NbBO4 (I41/amd)
functional: Boltzmann equation in r²SCAN
fraction of the phonon thermal conductivity carried by interband tunneling at 300 K (r2SCAN BTE): 1.22 %
κ_L,max/κ_L,min at 300 K (r2SCAN, BTE): 1.34
300 K lattice thermal conductivity (LTC) in the lowest-κ direction from r2SCAN Boltzmann transport calculations: 34.50 W m-1 K-1
mean phonon Γ/ω at 300 K (r2SCAN BTE): 0.65 %
average lattice thermal conductivity at 300 K from the Boltzmann transport equation with r2SCAN: 38.40 W m-1 K-1
mean phonon thermal conductivity κ_ph at 300 K and 20 nm grain size calculated with the r2SCAN functional: 9.75 W m-1 K-1

Ca2Zr3O8 (C2/m, #12)
functional: Boltzmann equation in r²SCAN
fraction of the phonon thermal conductivity carried by interband tunneling at 300 K (r2SCAN BTE): 5.98 %
κ_L,max/κ_L,min at 300 K (r2SCAN, BTE): 1.58
300 K lattice thermal conductivity (LTC) in the lowest-κ direction from r2SCAN Boltzmann transport calculations: 4.65 W m-1 K-1
average frequency-normalised phonon broadening at 300 K at the r2SCAN level: 2.1 %
average lattice thermal conductivity at 300 K from the Boltzmann transport equation with r2SCAN: 6.25 W m-1 K-1

CdSb2 (I4_122, #98)
functional: Boltzmann equation in r²SCAN+rVV10
fraction of the phonon thermal conductivity carried by interband tunneling at 300 K (r2SCAN BTE): 5.14 %
ratio of the largest to the smallest principal lattice thermal conductivity at 300 K in r2SCAN with van der Waals interactions: 1.89
vdW-corrected r2SCAN phonon thermal conductivity κ_ph in the direction of poorest heat conduction at 300 K: 1.34 W m-1 K-1
mean fractional phonon linewidth ⟨Γ/ω⟩ at T = 300 K from vdW-corrected r²SCAN: 3.1 %
average lattice thermal conductivity at 300 K from the Boltzmann transport equation with r2SCAN: 1.73 W m-1 K-1

Ca3Ga2N4 (C2/c)
functional: Boltzmann equation in r²SCAN
fraction of the phonon thermal conductivity carried by interband tunneling at 300 K (r2SCAN BTE): 11.46 %
κ_L,max/κ_L,min at 300 K (r2SCAN, BTE): 1.40
300 K lattice thermal conductivity (LTC) in the lowest-κ direction from r2SCAN Boltzmann transport calculations: 4.07 W m-1 K-1
average frequency-normalised phonon broadening at 300 K at the r2SCAN level: 2.3 %
average lattice thermal conductivity at 300 K from the Boltzmann transport equation with r2SCAN: 4.71 W m-1 K-1

CuTaS3 (Pnma, #62)
functional: Boltzmann equation in r²SCAN
fraction of the phonon thermal conductivity carried by interband tunneling at 300 K (r2SCAN BTE): 1.28 %
κ_L,max/κ_L,min at 300 K (r2SCAN, BTE): 3.95
300 K lattice thermal conductivity (LTC) in the lowest-κ direction from r2SCAN Boltzmann transport calculations: 3.82 W m-1 K-1
mean phonon Γ/ω at 300 K (r2SCAN BTE): 1.79 %
orientationally averaged κ_lat at 300 K from r2SCAN: 7.62 W m-1 K-1

Na2Ti6O13 (C2/m)
functional: Boltzmann equation in r²SCAN
fraction of the phonon thermal conductivity carried by interband tunneling at 300 K (r2SCAN BTE): 41.02 %
κ_L,max/κ_L,min at 300 K (r2SCAN, BTE): 2.03
300 K lattice thermal conductivity (LTC) in the lowest-κ direction from r2SCAN Boltzmann transport calculations: 1.25 W m-1 K-1
mean phonon Γ/ω at 300 K (r2SCAN BTE): 7.45 %
orientationally averaged κ_lat at 300 K from r2SCAN: 2.04 W m-1 K-1

BaLa2PdO5 (P4/mbm, #127)
functional: Boltzmann equation in r²SCAN
fraction of the phonon thermal conductivity carried by interband tunneling at 300 K (r2SCAN BTE): 16.96 %
κ_L,max/κ_L,min at 300 K (r2SCAN, BTE): 1.00
300 K lattice thermal conductivity (LTC) in the lowest-κ direction from r2SCAN Boltzmann transport calculations: 2.59 W m-1 K-1
mean phonon Γ/ω at 300 K (r2SCAN BTE): 2.93 %
orientationally averaged κ_lat at 300 K from r2SCAN: 2.59 W m-1 K-1

CuBe2GaSe4 (I-42m)
functional: Boltzmann equation in r²SCAN
fraction of the phonon thermal conductivity carried by interband tunneling at 300 K (r2SCAN BTE): 0.67 %
κ_L,max/κ_L,min at 300 K (r2SCAN, BTE): 1.17
300 K lattice thermal conductivity (LTC) in the lowest-κ direction from r2SCAN Boltzmann transport calculations: 15.26 W m-1 K-1
mean phonon Γ/ω at 300 K (r2SCAN BTE): 0.87 %
orientationally averaged κ_lat at 300 K from r2SCAN: 16.9 W m-1 K-1

zircon-type HfSiO4
functional: Boltzmann equation in r²SCAN
fraction of the phonon thermal conductivity carried by interband tunneling at 300 K (r2SCAN BTE): 2.00 %
κ_L,max/κ_L,min at 300 K (r2SCAN, BTE): 1.15
300 K lattice thermal conductivity (LTC) in the lowest-κ direction from r2SCAN Boltzmann transport calculations: 19.34 W m-1 K-1
average frequency-normalised phonon broadening at 300 K at the r2SCAN level: 1.0 %
orientationally averaged κ_lat at 300 K from r2SCAN: 20.31 W m-1 K-1
measured: thermal conductivity = 11 W/(m K) (polycrystal, 295 K)

MgCd4Se5 (I-4)
functional: Boltzmann equation in r²SCAN+rVV10
fraction of the phonon thermal conductivity carried by interband tunneling at 300 K (r2SCAN BTE): 2.52 %
κ_L,max/κ_L,min at 300 K (r2SCAN, BTE): 1.18
300 K lattice thermal conductivity (LTC) in the lowest-κ direction from r2SCAN Boltzmann transport calculations: 3.85 W m-1 K-1
mean phonon Γ/ω at 300 K (r2SCAN BTE): 2.11 %
average lattice thermal conductivity at 300 K from the Boltzmann transport equation with r2SCAN: 4.30 W m-1 K-1
average lattice thermal conductivity at 300 K for a grain size of 20 nm (r2SCAN+rVV10): 0.954 W m-1 K-1

Th3PN3 (R-3)
functional: Boltzmann equation in r²SCAN
fraction of the phonon thermal conductivity carried by interband tunneling at 300 K (r2SCAN BTE): 1.66 %
κ_L,max/κ_L,min at 300 K (r2SCAN, BTE): 1.95
300 K lattice thermal conductivity (LTC) in the lowest-κ direction from r2SCAN Boltzmann transport calculations: 5.77 W m-1 K-1
mean phonon Γ/ω at 300 K (r2SCAN BTE): 1.09 %
average lattice thermal conductivity at 300 K from the Boltzmann transport equation with r2SCAN: 9.42 W m-1 K-1

Zn2HfO4 (C2/m)
functional: Boltzmann equation in r²SCAN
fraction of the phonon thermal conductivity carried by interband tunneling at 300 K (r2SCAN BTE): 2.03 %
κ_L,max/κ_L,min at 300 K (r2SCAN, BTE): 2.10
300 K lattice thermal conductivity (LTC) in the lowest-κ direction from r2SCAN Boltzmann transport calculations: 8.01 W m-1 K-1
mean phonon Γ/ω at 300 K (r2SCAN BTE): 2.21 %
orientationally averaged κ_lat at 300 K from r2SCAN: 12.36 W m-1 K-1

CaCuAs (P6_3/mmc, #194)
functional: Boltzmann equation in r²SCAN
fraction of the phonon thermal conductivity carried by interband tunneling at 300 K (r2SCAN BTE): 2.60 %
κ_L,max/κ_L,min at 300 K (r2SCAN, BTE): 1.89
300 K lattice thermal conductivity (LTC) in the lowest-κ direction from r2SCAN Boltzmann transport calculations: 3.45 W m-1 K-1
mean phonon Γ/ω at 300 K (r2SCAN BTE): 1.37 %
average lattice thermal conductivity at 300 K from the Boltzmann transport equation with r2SCAN: 5.50 W m-1 K-1

Li2O (Fm-3m)
functional: Boltzmann equation in r²SCAN
fraction of the phonon thermal conductivity carried by interband tunneling at 300 K (r2SCAN BTE): 2.80 %
κ_L,max/κ_L,min at 300 K (r2SCAN, BTE): 1.00
lowest directional κ_L at 300 K (r2SCAN): 22.4 W m-1 K-1
mean phonon Γ/ω at 300 K (r2SCAN BTE): 2.07 %
average lattice thermal conductivity at 300 K from the Boltzmann transport equation with r2SCAN: 22.40 W m-1 K-1

CuCoMn4S8 (F-43m, #216)
functional: Boltzmann equation in r²SCAN
fraction of the phonon thermal conductivity carried by interband tunneling at 300 K (r2SCAN BTE): 4.00 %
mean phonon Γ/ω at 300 K (r2SCAN BTE): 1.50 %

La3Al5O12 garnet
functional: Boltzmann equation in r²SCAN
fraction of the phonon thermal conductivity carried by interband tunneling at 300 K (r2SCAN BTE): 12.40 %
κ_L,max/κ_L,min at 300 K (r2SCAN, BTE): 1.00
lowest directional κ_L at 300 K (r2SCAN): 7.80 W m-1 K-1
mean phonon Γ/ω at 300 K (r2SCAN BTE): 1.40 %
average lattice thermal conductivity at 300 K from the Boltzmann transport equation with r2SCAN: 7.77 W m-1 K-1

LiSbO3 (R-3, #148)
functional: Boltzmann equation in r²SCAN
fraction of the phonon thermal conductivity carried by interband tunneling at 300 K (r2SCAN BTE): 5.12 %
κ_ph anisotropy (most conductive over least conductive direction) at T = 300 K in r2SCAN: 3.62
lowest directional κ_L at 300 K (r2SCAN): 3.43 W m-1 K-1
average frequency-normalised phonon broadening at 300 K at the r2SCAN level: 2.8 %
average lattice thermal conductivity at 300 K from the Boltzmann transport equation with r2SCAN: 9.43 W m-1 K-1

Zn3Sn2O7 (Cmc2_1, #36)
functional: Boltzmann equation in r²SCAN
fraction of the phonon thermal conductivity carried by interband tunneling at 300 K (r2SCAN BTE): 10.11 %
κ_L,max/κ_L,min at 300 K (r2SCAN, BTE): 1.04
300 K lattice thermal conductivity (LTC) in the lowest-κ direction from r2SCAN Boltzmann transport calculations: 5.84 W m-1 K-1
mean phonon Γ/ω at 300 K (r2SCAN BTE): 2.11 %
average lattice thermal conductivity at 300 K from the Boltzmann transport equation with r2SCAN: 5.99 W m-1 K-1

K2TeS3 (P21/c)
functional: Boltzmann equation in r²SCAN
fraction of the phonon thermal conductivity carried by interband tunneling at 300 K (r2SCAN BTE): 26.78 %
κ_L,max/κ_L,min at 300 K (r2SCAN, BTE): 1.67
300 K lattice thermal conductivity (LTC) in the lowest-κ direction from r2SCAN Boltzmann transport calculations: 0.48 W m-1 K-1
mean phonon Γ/ω at 300 K (r2SCAN BTE): 5.18 %
orientationally averaged κ_lat at 300 K from r2SCAN: 0.60 W m-1 K-1

ZnAl2O4 spinel
functional: Boltzmann equation in r²SCAN
fraction of the phonon thermal conductivity carried by interband tunneling at 300 K (r2SCAN BTE): 3.32 %
κ_L,max/κ_L,min at 300 K (r2SCAN, BTE): 1.00
300 K lattice thermal conductivity (LTC) in the lowest-κ direction from r2SCAN Boltzmann transport calculations: 29.18 W m-1 K-1
average frequency-normalised phonon broadening at 300 K at the r2SCAN level: 0.8 %
average lattice thermal conductivity at 300 K from the Boltzmann transport equation with r2SCAN: 29.18 W m-1 K-1
measured: thermal conductivity = 27.3 W/(m K) (ceramic, 97.0% dense, xenon flash)

γ-Zn3(PO4)2
functional: Boltzmann equation in r²SCAN
fraction of the phonon thermal conductivity carried by interband tunneling at 300 K (r2SCAN BTE): 33.39 %
κ_L,max/κ_L,min at 300 K (r2SCAN, BTE): 1.75
lowest directional κ_L at 300 K (r2SCAN): 0.93 W m-1 K-1
mean phonon Γ/ω at 300 K (r2SCAN BTE): 5.31 %
average lattice thermal conductivity at 300 K from the Boltzmann transport equation with r2SCAN: 1.31 W m-1 K-1

MgZn2S3 (Imm2)
functional: Boltzmann equation in r²SCAN+rVV10
fraction of the phonon thermal conductivity carried by interband tunneling at 300 K (r2SCAN BTE): 0.73 %
mean phonon Γ/ω at 300 K (r2SCAN BTE): 1.39 %

IrSbS (Pca2_1, #29)
functional: Boltzmann equation in r²SCAN
fraction of the phonon thermal conductivity carried by interband tunneling at 300 K (r2SCAN BTE): 0.18 %
κ_L,max/κ_L,min at 300 K (r2SCAN, BTE): 1.16
300 K lattice thermal conductivity (LTC) in the lowest-κ direction from r2SCAN Boltzmann transport calculations: 19.39 W m-1 K-1
mean phonon Γ/ω at 300 K (r2SCAN BTE): 0.24 %
orientationally averaged κ_lat at 300 K from r2SCAN: 21.14 W m-1 K-1

chalcopyrite CuAlTe2
functional: Boltzmann equation in r²SCAN+rVV10
fraction of the phonon thermal conductivity carried by interband tunneling at 300 K (r2SCAN BTE): 1.00 %
κ_L,max/κ_L,min at 300 K (r2SCAN, BTE): 1.03
300 K lattice thermal conductivity (LTC) in the lowest-κ direction from r2SCAN Boltzmann transport calculations: 10.71 W m-1 K-1
mean phonon Γ/ω at 300 K (r2SCAN BTE): 0.95 %
average lattice thermal conductivity at 300 K (r2SCAN+rVV10): 10.94 W m-1 K-1
measured: thermal conductivity = 5.6 W/(m K) (300 K, less the electrons' part)